MnFeCo2 (space group #35) by MEAM (force field) → VRH shear modulus G 55.70 GPa, modulus of elasticity (Hill average) 151.9 GPa
Rb2ThF6 (space group P-62m), on the lattice of K2ThF6 by DFT (PBEsol) → static ε_r 7.3
RuMnO4 (space group #47), ε_biax = -2% in the (001) plane by DFT (PBEsol) → longest Ru bond length in the first coordination shell 1.938 Å, lattice strain Δd/d_0 of the (001) planes 1.151 %
ordered Ga0.5Al1.5BP3 (space group #8), ε_biax = -4.5% in the (100) plane by MS2 → calculated energy band gap 0.80 eV
TiSi2O6 (space group #5), ε_biax = -1% in the (100) plane by DFT (r2SCAN) → minimum optical phonon frequency ω_min at the Γ point (imaginary modes negative) 90.74 cm⁻¹, ε_∞ (isotropic average) 2.800, static refractive index n(0) averaged over directions 1.673
Co7Pd3 (space group P3m1) by DFT (PBE) → formation energy 0.08 eV/atom
vanadyl molybdate (space group #107) by DFT (r2SCAN) → a-axis lattice constant 5.073 Å, c-axis lattice parameter 8.900 Å, crystallographic density D_x 3.290 g/cm^3, average distance from each atom to its closest neighbor 1.809 Å
Cd2Sb2Te5 (space group P-3m1), +0.75% uniaxial strain along [11-20] by PBE+D3(BJ) → a-axis lattice constant 4.280 Å, crystallographic density D_x 6.946 g/cm^3, average distance from each atom to its closest neighbor 2.994 Å, shortest Cd–X distance (X in the first shell) 2.991 Å, longest Cd bond length in the first coordination shell 3.015 Å
Zn2PBr (space group #160), ε_biax = -1% in the (0001) plane by PET-MAD-S 1.6+D3(BJ) (machine-learned potential) → strain energy E_s 2.240 meV per atom, direction-averaged in-plane stress σ_ip (positive for tension) -1.537 GPa
rock-salt LiBr (space group Fm-3m) by DFT (PBE) (remark: without LO-TO splitting) → highest optical phonon frequency at Γ 143 cm⁻¹ [expt.: LiBr (Fm-3m): highest zone-centre phonon = 170 cm⁻¹ (film, far-infrared transmission)]
ordered Hf0.5Zr0.25Ti0.25O2 (space group #121), +1.6% axial strain along [100] at fixed cross-section by DFT (PBE) (remark: doubtful) → reciprocal of the direction-averaged inverse hole effective mass 1.764 m_e
nickel diarsenide (space group #225), uniaxially strained by +0.5% along [110] by DFT (PBEsol) → minimum optical phonon frequency ω_min at the Γ point (imaginary modes negative) 167.8 cm⁻¹
BeSnCTe (space group #24) by DFT (r2SCAN) → formation energy 0.43 eV/atom
Cu4ScGa3O8 (space group #164) by SevenNet-l3i5 (machine-learned potential) → VRH shear modulus G 50.72 GPa, modulus of elasticity (Hill average) 136.8 GPa, elastic modulus C11 201.0 GPa, elastic modulus C12 84.38 GPa, elastic modulus C13 109.7 GPa, elastic modulus C33 446.9 GPa
BaPbZr2O6 (space group #25), uniaxially strained by +1.5% along [001] by DFT-LDA → a-axis lattice constant 4.100 Å, lattice parameter b 8.192 Å, c-axis lattice parameter 4.221 Å, crystallographic density D_x 7.297 g/cm^3, longest Ba bond length in the first coordination shell 3.155 Å, avg. transverse strain ε_T -0.416 %
ordered PtSe1.75Te0.25 (space group #8) by r²SCAN+rVV10 → DOS near E_F (about ±0.4 eV) 0.253 states/eV per atom
ReSb4 (space group #2), ε_biax = -0.5% in the (100) plane by DFT (PBE) → calculated energy band gap 0.00 eV
InGaO3 (space group #140) by DFT (r2SCAN) → reciprocal of the direction-averaged inverse hole effective mass 0.967 m_e
YScN2 (space group #2) by DFT-LDA (remark: doubtful: it includes the strain energy of another functional's geometry) → relative energy E_rel (reference: C2/m ordering) 4.054 meV per atom
CuZr (space group #8) by DFT (PBE) → volume per atom 17.7 Å³/atom
beta-silicon nitride by GLLB-SC → electron band mass 0.41 m_e [expt.: Si3N4 (amorphous): electron mass = 0.5 m_e (film, approximate value)]
AlBN2 (space group #156), uniaxially strained by -1% along [11-20] by DFT (PBEsol) → electron band mass 0.49 m_e
YInN2 (space group P4/mmm) by PET-MAD-S 1.6 (machine-learned potential) → VRH shear modulus G 107.2 GPa, modulus of elasticity (Hill average) 263.2 GPa, elastic modulus C11 321.6 GPa, elastic modulus C12 73.10 GPa, elastic modulus C13 91.17 GPa, elastic modulus C33 297.8 GPa
Ga2AlPAs2 (space group #44) by PET-OMat-S (machine-learned potential) → bulk modulus 67 GPa